How well do first-principles methods describe Li2Ni12P7 (P-6)?

Volume
- calculated, r²SCAN+rVV10: 11.47 Å³/atom
- calculated, DFT-r2SCAN: 11.57 Å³/atom
- measured: 12.07 Å³/atom (diffraction)